How well do first-principles methods describe CaSb4O4(SO4)2(OH)2·2H2O (C2/c)?

Volume. Experiment gives 12.06 Å³/atom (diffraction). Calculations give 11.8 Å³/atom with r2SCAN+rVV10.

Density. Experiment gives 3.8 g/cm³ (peretaite), 4.06 g/cm³ (peretaite, from X-ray cell) and 4 g/cm³ (peretaite, measured specific gravity). Calculations give 4.14 g/cm³ with r2SCAN+rVV10.